First-principles data

1. La0.25Sr0.75Pd2Ge2 [#139], random solid solution: DFT-r2SCAN V/N 19.8 Å³ per atom
2. Ga1.25Ag0.75O3 [C2/m], random alloy: DFT-r2SCAN (remark: The cell didn't keep the structure that is given, since its atoms lie 0.31 Å (rms) from their sites and it was strained by 4%, so its values are those of a distorted form) V/N 11.4 Å³ per atom
3. CdTe0.257Se0.743 [F-43m], random alloy: r2SCAN+rVV10 V/N 29.9 Å³ per atom
4. Sr2NiPt [#160]: r2SCAN+rVV10 V/N 30.3 Å³ per atom
5. Hf(O0.979Se0.021)2 [#14], random solid solution: DFT-r2SCAN V/N 11.6 Å³ per atom
6. sarcopside-type Ni3(PO4)2: r2SCAN+U V/N 10.7 Å³ per atom [experimental value: volume 10.65 Å³/atom (diffraction)]
7. Ti2TlC [#194]: DFT-r2SCAN V/N 15.3 Å³ per atom
8. Nb7Mo [#123]: DFT-r2SCAN V/N 17.6 Å³ per atom
9. Ag2BeSnTe4 [#121]: r2SCAN+rVV10 V/N 29.8 Å³ per atom
10. ullmannite (NiSbS): DFT-r2SCAN V/N 17.4 Å³ per atom [experimental value: volume 16.95 Å³/atom (diffraction)]
11. Fe0.5Mo0.5 [#229], random solid solution: DFT-r2SCAN V/N 13.8 Å³ per atom
12. Pu2NBr3 [#12]: r2SCAN+rVV10 V/N 26.0 Å³ per atom
13. BaLa2PdO5 [#127]: DFT-r2SCAN V/N 15.7 Å³ per atom
14. HfVTe4 [P2/m]: r2SCAN+rVV10 V/N 28.1 Å³ per atom
15. V0.5W0.5B [#63], random solid solution: DFT-r2SCAN V/N 9.7 Å³ per atom
16. Nb2Se9 [#2]: r2SCAN+rVV10 V/N 26.0 Å³ per atom